Computed values

DFT (PBEsol) predicts that L12 TiPt3 (Pm-3m) has a cell volume per atom of 15 Å3/atom. In the lab, TiPt3 (Pm-3m) shows a volume of 14.80 Å³/atom (diffraction). DFT (PBEsol) predicts that Ti2TaAl5 (Pmmm) has a cell volume per atom of 16 Å3/atom.